DFT results

- MnCo6Pt [P4/mmm]: DFT-r2SCAN density of states within about 0.2 eV of the Fermi level 0.820 states/eV per atom, spin polarisation near the Fermi level -63.06 %, largest spin moment on one atom 3.257 μB
- VReS2Se2 [P3m1], on the lattice of TaReS2Se2: PBE+D3(BJ) (remark: doubtful: the cells may be in different spin or electronic states, so their differences needn't come from the stated change) density of states within about 0.2 eV of the Fermi level 0.722 states/eV per atom
- Zr3Sn [Fm-3m], +4.5% uniaxial strain along [111]: PBE+SOC density of states within about 0.2 eV of the Fermi level 1.467 states/eV per atom, mean Fermi velocity 2.111 10⁵ m/s
- monoclinic CoGe: DFT-PBEsol density of states within about 0.2 eV of the Fermi level 0.580 states/eV per atom
- InRh [Pm-3m, cubic], on the lattice of MgRh: DFT-PBEsol density of states within about 0.2 eV of the Fermi level 0.501 states/eV per atom, mean Fermi velocity 4.155 10⁵ m/s
- TiTaCo6 [P4/mmm, tetragonal], +1.2% uniaxial strain along [100]: RPBE density of states within about 0.2 eV of the Fermi level 1.187 states/eV per atom, energy relative to the unstrained cell 1.059 meV/atom, uniaxial stress, positive in tension 2.527 GPa
- MnFe2Co [P2/m, monoclinic], +2% biaxial strain in the (001) plane, other dimensions held: DFT-PBE density of states within about 0.2 eV of the Fermi level 1.123 states/eV per atom, spin polarisation near the Fermi level 39.83 %, largest spin moment on one atom 2.378 μB, energy relative to the unstrained cell 10.19 meV/atom, mean in-plane stress, positive in tension 6.869 GPa
- BaNaP6 [Cm, monoclinic], +2.25% shear strain between [001] and [010]: DFT (LDA) density of states within about 0.2 eV of the Fermi level 0.192 states/eV per atom
- ZrNb2 [Fd-3m, cubic], on the lattice of ZrV2: SCAN density of states within about 0.2 eV of the Fermi level 1.266 states/eV per atom
- Mg2AsH [P4/mmm]: DFT-r2SCAN density of states within about 0.2 eV of the Fermi level 0.029 states/eV per atom, shear modulus (Hill average) 45.36 GPa, Young's modulus (Hill average) 110.3 GPa, elastic constant C11 125.5 GPa, elastic constant C12 50.75 GPa, elastic constant C13 12.84 GPa
- LaLuTi2O6 [P4/mmm, tetragonal]: RPBE density of states within about 0.2 eV of the Fermi level 0.433 states/eV per atom
- SrAu5 [P6/mmm, hexagonal], +1.5% uniaxial strain along [0001], other dimensions held: WC density of states within about 0.2 eV of the Fermi level 0.330 states/eV per atom
- NbOS [Cmmm, orthorhombic], at 9 GPa: PW91 density of states within about 0.2 eV of the Fermi level 0.500 states/eV per atom
- Al2Cu3 [R-3m, rhombohedral], on the lattice of Co2Cu3: revTPSS density of states within about 0.2 eV of the Fermi level 0.273 states/eV per atom
- Ti4AgCu3 [Amm2, orthorhombic]: DFT-PBEsol density of states within about 0.2 eV of the Fermi level 0.608 states/eV per atom
- Zr3NbC4 [R-3m, rhombohedral]: PW91 density of states within about 0.2 eV of the Fermi level 0.273 states/eV per atom
- CaMn3Te4 [P-3m1, trigonal]: DFT-PBEsol (remark: not the ground state) density of states within about 0.2 eV of the Fermi level 0.741 states/eV per atom, spin polarisation near the Fermi level -3.81 %, largest spin moment on one atom 3.805 μB
- Hg2AsF [R3m, rhombohedral], at 4 GPa: DFT-PBEsol density of states within about 0.2 eV of the Fermi level 0.193 states/eV per atom, mean Fermi velocity 5.130 10⁵ m/s
- L10 FePt [P4/mmm, tetragonal], at 5 GPa: DFT (LDA) density of states within about 0.2 eV of the Fermi level 0.712 states/eV per atom, mean Fermi velocity 4.703 10⁵ m/s, spin polarisation near the Fermi level -28.96 %, largest spin moment on one atom 2.808 μB [measured: FePt (P4/mmm): ordered moment = 2.8 μB (for Fe, by neutron diffraction, on a bulk sample)]
- Na2AgSn [P6_3/mmc, hexagonal], +2.25% uniaxial strain along [0001]: LAK density of states within about 0.2 eV of the Fermi level 0.511 states/eV per atom
- ZrWMo2N4 [P-3m1, trigonal]: DFT-PBEsol density of states within about 0.2 eV of the Fermi level 0.385 states/eV per atom
- Pd4Co2Si3 [Amm2, orthorhombic], no spin: PW91 density of states within about 0.2 eV of the Fermi level 0.652 states/eV per atom
- B2 CoFe: PW91 density of states within about 0.2 eV of the Fermi level 0.717 states/eV per atom, mean Fermi velocity 3.884 10⁵ m/s, spin polarisation near the Fermi level -55.97 %, largest spin moment on one atom 2.776 μB [measured: ordered moment = 3.05 μB (ordered CsCl type, for Fe, approximate)]
- Ga2PSb [P3m1, trigonal], on the lattice of Ga2AsSb: AM05 density of states within about 0.2 eV of the Fermi level 0.053 states/eV per atom
- Sn5C3Ge2 [R3m, rhombohedral]: DFT (LDA) density of states within about 0.2 eV of the Fermi level 0.246 states/eV per atom
- AgCd [Pm-3m]: DFT (LDA) density of states within about 0.2 eV of the Fermi level 0.236 states/eV per atom, mean Fermi velocity 15.02 10⁵ m/s
- WMo [Cmmm]: r2SCAN+SOC density of states within about 0.2 eV of the Fermi level 0.466 states/eV per atom
- Ru3Pt [Imm2, orthorhombic]: DFT-PBEsol density of states within about 0.2 eV of the Fermi level 1.060 states/eV per atom, mean Fermi velocity 3.958 10⁵ m/s, Drude plasma energy (mean over directions) 6.405 eV, resistivity times mean free path, ρλ (mean over directions) 5.903 10⁻¹⁶ Ω m²
- ZrTiSe4 [P-4m2, tetragonal]: WC (remark: doubtful) density of states within about 0.2 eV of the Fermi level 0.114 states/eV per atom
- HfVN2 [P4/mmm, tetragonal]: WC density of states within about 0.2 eV of the Fermi level 0.707 states/eV per atom, mean Fermi velocity 4.113 10⁵ m/s
- ZnSiBi2 [R3m, rhombohedral]: revPBE density of states within about 0.2 eV of the Fermi level 0.260 states/eV per atom, mean Fermi velocity 4.852 10⁵ m/s
- In2SbBr [P-6m2]: DFT-PBEsol density of states within about 0.2 eV of the Fermi level 0.434 states/eV per atom